Simulation summary

berndtite (SnS₂) (space group No. 164), applied [112̄0]–[0001] shear of +1.5% / MACE-MPA-0+D3(BJ) (machine-learned potential) (remark: without LO-TO splitting) / highest-frequency Γ mode without LO–TO splitting 320 cm⁻¹; vs experiment: unstrained SnS2 (P-3m1): highest zone-centre phonon 339 cm⁻¹ (single crystal, room-temperature far-infrared reflectivity)
rhombohedral CoTiGe₂Si₂ (space group No. 160) / DFT (r2SCAN) / volume 15.4 Å^3/atom
hexagonal ZrSiC₂ (space group No. 186), +3% isotropic strain within the (0001) plane / GW (G₀W₀@PBEsol) / calculated minimum direct energy gap 1.347 eV
cubic Ni₃N₄ (space group No. 227) / DFT (r2SCAN) / mean density of states in a window of roughly ±0.4 eV centred on E_F 0.548 states/eV per atom
monoclinic PtPdGeSi (space group No. 6), +2% isotropic strain within the (001) plane / PET-OMAD-S (machine-learned potential) / volume 15.6 Å^3/atom
tetragonal Si₂GeSn (space group No. 115), -0.5% isotropic strain within the (110) plane / GFN1-xTB (tight binding) (remark: without LO-TO splitting) / highest-frequency Γ mode without LO–TO splitting 354 cm⁻¹
trigonal Ga₃SbAs₂ (space group No. 156) / DFT-PBE / G_VRH 32.78 GPa / isotropic Young's modulus in the Voigt–Reuss–Hill (VRH) scheme 81.60 GPa / elastic constant C11 99.17 GPa / elastic constant C12 34.01 GPa / elastic constant C13 24.82 GPa / elastic constant C33 114.1 GPa
orthorhombic Ga₃InSb₃As (space group No. 38) / DFT (r2SCAN) / volume 28.9 Å^3/atom
monoclinic Al₂GaInSb₄ (space group No. 8) / DFT (LDA) (remark: doubtful: it includes the strain energy of another functional's geometry) / enthalpy of formation -0.13 eV/atom
tetragonal In₃P₂As (space group No. 119) / MACE-MPA-0 (machine-learned potential) / bulk modulus B 64 GPa
trigonal Mg₂HgSeTe₂ (space group No. 156), +1.2% isotropic strain within the (0001) plane / HSE06@PBE / calculated minimum direct energy gap 1.164 eV
YFe3GaBi (space group P-6m2), +3% uniaxial strain along [1-100] / SevenNet-0 (machine-learned potential) / E_strain 4.091 meV atom⁻¹ / tension-positive uniaxial stress 2.184 GPa